3R-LaCuO$_2$ by DFT-PBEsol → cell parameter a 3.824 angstrom, cell length c 16.78 angstrom; vs observed: a = 3.833, c = 17.092 Å (delafossite)
Ca$_5$SbP$_2$ (space group #69), bismuth replacing phosphorus, 1 out of 8 by DFT (r2SCAN) → cell parameter a 11.36 angstrom, cell length b 11.32 angstrom, cell length c 13.81 angstrom, ⟨d$_{NN}$⟩ (dopant site, 8-fold coordination) 3.122 angstrom, relative change in mean atomic volume 2.583 %
Hf$_2$Pt$_9$Zn (space group #123), palladium replacing platinum (site 2 of 4), 1 out of 18 by DFT (r2SCAN) → cell parameter a 3.979 angstrom, cell length c 11.84 angstrom, ⟨d$_{NN}$⟩ (dopant site, 12-fold coordination) 2.829 angstrom, relative change in mean atomic volume -0.084 %
ZrSn$_3$S$_8$ (space group #156), aluminum replacing tin (site 1 of 3), 1 out of 9 by r²SCAN+D3(BJ) → cell parameter a 3.656 angstrom, cell length c 23.18 angstrom, ⟨d$_{NN}$⟩ (dopant site, 6-fold coordination) 2.447 angstrom, relative change in mean atomic volume -2.889 %
MnFe$_2$Co$_2$ (space group #156), chromium replacing manganese (next to 6 Co and 6 Mn), dopant: Cr, 25% by DFT-PBEsol → cell parameter a 2.440 angstrom, cell length c 19.46 angstrom, ⟨d$_{NN}$⟩ (dopant site, 12-fold coordination) 2.437 angstrom, relative change in mean atomic volume 0.471 %
AlICl$_6$ (space group #4), bromine replacing chlorine (site 6 of 6), 1 out of 24 by r²SCAN+D3(BJ) → cell parameter a 6.093 angstrom, cell length b 10.98 angstrom, cell length c 7.025 angstrom, mean distance between the dopant and the closest atom 2.488 angstrom, relative change in mean atomic volume 0.752 %
Ca$_3$Bi$_2$Sb (space group #193), titanium replacing calcium, dopant: Ti, 8.33% by DFT (r2SCAN) (remark: doubtful: the k-mesh, or the interpolation on it, may be too coarse) → cell parameter a 8.264 angstrom, cell length c 6.707 angstrom, ⟨d$_{NN}$⟩ (dopant site, 6-fold coordination) 2.983 angstrom, relative change in mean atomic volume -3.247 %
Y3C, (11-20) film, about 7 Å thick by DFT-PBEsol → cell parameter a 6.135 angstrom, cell length b 9.271 angstrom, average nearest-neighbor distance 2.530 angstrom, out-of-plane distance between the outermost atoms 5.396 angstrom
trigonal LiNbO$_3$, arsenic replacing niobium, 1 out of 8 by hybrid DFT (HSE06) → cell parameter a 5.096 angstrom, cell length c 13.68 angstrom, ⟨d$_{NN}$⟩ (dopant site, 6-fold coordination) 1.869 angstrom, relative change in mean atomic volume -2.611 %
FeCo$_3$B$_4$ (space group #6), copper replacing cobalt (site 3 of 3), dopant: Cu, 8.33% by DFT (r2SCAN) → cell parameter a 3.924 angstrom, cell length b 3.002 angstrom, cell length c 5.253 angstrom, ⟨d$_{NN}$⟩ (dopant site, 7-fold coordination) 2.174 angstrom, relative change in mean atomic volume 0.711 %
johachidolite CaAlB$_3$O$_7$ by hybrid DFT (HSE06) → cell parameter a 7.960 angstrom, cell length b 11.69 angstrom, cell length c 4.369 angstrom; vs observed: a = 7.967, b = 11.723, c = 4.372 Å (diffraction, on the paper's own axes)
Zr$_4$N$_3$ (space group #139) by DFT (r2SCAN) → cell parameter a 4.579 angstrom, cell length c 9.250 angstrom, theoretical density 6.968 g/cm^3, average nearest-neighbor distance 2.249 angstrom, minimum interatomic distance 2.194 angstrom